With OFR2, we obtain for Mg4Pt2SnGe (P-6m2) a density of states within about 0.2 eV of the Fermi level of 0.200 states/eV per atom.
With PET-OMAD-S+D3(BJ) (machine-learned potential), we obtain for In2GaTeSe2 (P3m1) (-1.6% uniaxial strain along [11-20]) (remark: without LO-TO splitting) a highest zone-center phonon of 258 cm⁻¹.
Calculations on VNa$_2$KSe$_4$ (I$\bar{4}$2m) with WC yield a hole mass (harmonic mean over directions) of 0.881 m_e.
With r²SCAN, we obtain for AgAlTe$_2$ (silver aluminium telluride) (P4$_2$/m) a volume of 36.2 Å³ per atom. As measured, AgAlTe2 (I-42d) has a volume of 29.31 Å³/atom (diffraction).
Calculations on Mn3Co4Ru2Bi3 (Imm2) with PBEsol+DMFT yield a largest lasting moment of a d shell in the paramagnet of 3.713 μB and a largest instantaneous moment of a d shell of 3.829 μB.
Calculations on ordered Sn$_{0.375}$Si$_{0.625}$ (R3m) with r²SCAN yield a density of states within about 0.2 eV of the Fermi level of 0.151 states/eV per atom.
With HSE06, we obtain for GaIn$_3$As$_3$P (Pmm2) a calculated band gap of 0.64 eV.
Calculations on AlNa$_2$I$_3$ (Immm) with LDA yield an electron effective mass of 0.29 electron masses.
Calculations on CaRa$_3$O$_4$ (Cmmm) with PBEsol (remark: without LO-TO splitting) yield a highest zone-center phonon of 419 cm⁻¹.
Calculations on In$_2$SrH$_2$ (P$\bar{3}$m1) with PET-OMAD-S (machine-learned potential) yield a bulk modulus of 39 GPa.
With PBEsol, we obtain for Ca5SeS3Te (Cm) (remark: without LO-TO splitting) a highest zone-center phonon of 265 cm⁻¹.
With r²SCAN, we obtain for Hf$_3$SeS (Cmcm) a lowest optical phonon at the zone centre (negative if imaginary) of 74.04 cm⁻¹.